Formula & Symmetry & System & Method & Remark & Result & experiment \\
\hline
hexagonal CdTe & - & - & HSE06 & - & calculated minimum direct band gap 1.558 eV & CdTe (P63mc): band gap = 1.47 eV (film, UV-Vis absorption) \\
MgZn4SSe4 & I-4m2 & -2% uniaxial strain along [001] & r²SCAN & - & softest optical mode frequency at q = 0 (negative if unstable) 50.67 1/cm & - \\
Au2 In1 Zn3 & P-4m2, No. 115 & - & PBEsol & - & E_VRH 12.62 GPa; Poisson's ratio (Hill) 0.477 & - \\
F6 Pd1 Sr1 & Fm-3m, No. 225 & +3% biaxial strain parallel to (001), zero out-of-plane strain & LDA & - & calculated minimum direct band gap 2.025 eV & - \\
Cu2 Ga1 In1 Te4 & I-42m, No. 121 & +1.5% (001) biaxial strain & PBEsol & - & mean atomic volume 28 A^3/atom & - \\
Hf1 N1 & P-62m, No. 189 & - & PBEsol & - & softest optical mode frequency at q = 0 (negative if unstable) 106.3 1/cm & - \\
As2 Se1 Te2 & P21/m, No. 11 & - & r2SCAN+D3(BJ) & doubtful: it includes the strain energy of another functional's geometry & E_form 0.0 eV atom⁻¹ & - \\
Al1 As2 Ga5 P4 & P3m1, No. 156 & - & PET-MAD-S 1.6 (machine-learned potential) & without LO-TO splitting & highest-frequency Γ mode without LO–TO splitting 467 1/cm & - \\
Cu1 Hf1 Ir1 & Cmcm, No. 63 & - & r²SCAN & - & softest optical mode frequency at q = 0 (negative if unstable) 86.41 1/cm & - \\
Mg1 O2 Zn1 & P3m1, No. 156 & uniaxial strain ∥ [0001]: +4.5%, transverse dimensions constant & r2SCAN+D3(BJ) & - & calculated minimum direct band gap 2.146 eV & Mg1 O2 Zn1 (alloy, P63mc): band gap = 4.5 eV (film) \\
Al3 As2 Ga1 P2 & Pmm2, No. 25 & - & HSE06 & - & calculated minimum direct band gap 2.178 eV & - \\
Cu3Au-type VPt3 & - & uniaxial strain ε = +2% along [111] & MEAM (force field) & - & softest optical mode frequency at q = 0 (negative if unstable) 121.0 1/cm & - \\
MgWO4 & Cmcm & - & vdW-DF-cx & doubtful & electron band mass 4.00 m0 & - \\
As2 C2 Hf1 Ti3 & P3m1, No. 156 & - & HSEsol+SOC & - & DOS within ~0.2 eV of E_F 0.504 states/eV per atom & - \\
Cr1 Rh1 & Pmma, No. 51 & - & r²SCAN & - & unit cell dimension a 4.153 angstrom; length of lattice vector b 2.640 angstrom; c 4.583 angstrom; D_calc 10.24 g cm⁻³; average nearest-neighbor distance 2.551 angstrom; shortest Cr–neighbor distance in the first coordination shell 2.544 angstrom & - \\
Be1 Mg2 S4 Zn1 & R3m, No. 160 & with the lattice vectors of Mg2BeCdS4 & r²SCAN & - & calculated minimum direct band gap 3.121 eV & - \\
Br1 I1 O2 Y2 & P4mm, No. 99 & +4.5% [110]/[001] shear strain & r2SCAN+D3(BJ) & without LO-TO splitting & highest-frequency Γ mode without LO–TO splitting 531 1/cm & - \\
Al9 Mo2 Ti1 & Fmmm, No. 69 & - & r²SCAN & - & D_calc 4.438 g cm⁻³; average nearest-neighbor distance 2.666 angstrom; unit cell dimension a 5.355 angstrom; length of lattice vector b 8.376 angstrom; c 16.10 angstrom; average of the 12 shortest interatomic distances from the Ti site 2.771 angstrom & - \\
Mg1 O3 Zn2 & I-4m2, No. 119 & +2% (001) biaxial strain & PBEsol+U & - & total energy per atom referenced to zero strain 2.691 meV per atom; mean in-plane stress σ_∥ (positive = tensile) 1.887 GPa & - \\
Al1 As3 Ga2 & I-4m2, No. 119 & -1% (001) biaxial strain & PBEsol+D3(BJ) & - & mean atomic volume 22 A^3/atom & - \\
Hf2V3Pt & R-3m & - & r²SCAN & - & phonon resistivity ρ_ph perpendicular to c at room temperature 39.76 μΩ cm; c-axis resistivity due to electron-phonon scattering at room temperature 74.35 μΩ cm; EPC constant λ 0.472; mean free path l_e of conduction electrons at room temperature 3.466 nm & - \\
Au1 Hf1 Ir1 Sn1 & I-4m2, No. 119 & - & SCAN+rVV10 & - & DOS within ~0.2 eV of E_F 0.366 states/eV per atom; avg. Fermi velocity v_F 3.216 10⁵ m/s & - \\
As3 Ga3 In2 P2 & Imm2, No. 44 & -2% (001) biaxial strain & v2-sregTM & - & calculated minimum direct band gap 0.694 eV & - \\
La1 Na2 Se4 Y1 & P2/m, No. 10 & - & r²SCAN & - & E_form -2.0 eV atom⁻¹ & - \\
Hf1 S3 & P21/m, No. 11 & - & MACE-MPA-0+D3(BJ) (machine-learned potential) & - & mean atomic volume 20 A^3/atom & - \\
Mo1 O10 V2 W1 & P-4, No. 81 & - & rVV10 & not the ground state; doubtful: the gap is so narrow that the bands may be inverted & electron band mass 1.25 m0 & - \\
Br3 Cl1 I4 Se4 & P1, No. 1 & - & rVV10 & - & compression modulus 13 GPa & - \\
Zr2Se & P63/mmc & - & SevenNet-0 (machine-learned potential) & - & mean atomic volume 22 A^3/atom & Zr2Se (Pnnm): volume = 19.98 Å³/atom (diffraction) \\
D0a TiCu3 & - & - & PET-OMAD-S (machine-learned potential) & - & softest optical mode frequency at q = 0 (negative if unstable) 112.8 1/cm & - \\
Ag6 Ga1 & C2/m, No. 12 & - & PBEsol & - & mean atomic volume 17 A^3/atom & - \\
epsilon-Ag3Sn & Pmmn, No. 59 & +2% (001) biaxial strain & MACE-MPA-0 (machine-learned potential) & - & total energy per atom referenced to zero strain 3.472 meV per atom; mean in-plane stress σ_∥ (positive = tensile) 1.403 GPa & - \\
Ca1 K4 Se2 Sn1 Te2 & Pm, No. 6 & with the lattice vectors of K4SnPbSe2Te2 & r2SCAN+rVV10+SOC & - & calculated E_gap 1.4 eV & - \\